DFT results

Crystal; Symmetry; Case; Functional; Remark; Average volume per atom [A^3/atom]; expt.
ordered CdS0.5Se0.5; No. 160; +1.5% equibiaxial strain in (0001); SevenNet-0+D3(BJ) (machine-learned potential); -; 27.3; -
Ru2PtNiGe4; Pm; -; MACE-MPA-0 (machine-learned potential); -; 15.3; -
Fe5Si3; P63/mcm; -1% biaxial strain in the (0001) plane; CHGNet 0.3.0 (machine-learned potential); -; 11.0; unstrained Fe5Si3 (P63/mcm): volume 11.58 Å³/atom (diffraction)
ordered NbMoSe3.5Te0.5; No. 6; -; GFN1-xTB (tight binding); doubtful: it relaxed to a cell whose proportions differ from the given one's by over 8%; 18.8; -
cubic perovskite O3PbSn; -; -; GGA-PBEsol; -; 13.5; O3PbSn (Fd-3m): volume 15.39 Å³/atom (diffraction)
AlVGe2; R3m; at 20 GPa; PET-MAD-S 1.6 (machine-learned potential); doubtful; 13.2; -
marcasite P2Ru; -; -; MACE-MPA-0 (machine-learned potential); -; 14.7; volume 14.42 Å³/atom (diffraction)
Cs2PbSnCl6 (cesium lead tin chloride); No. 123; -; PET-OMat-S (machine-learned potential); -; 36.8; -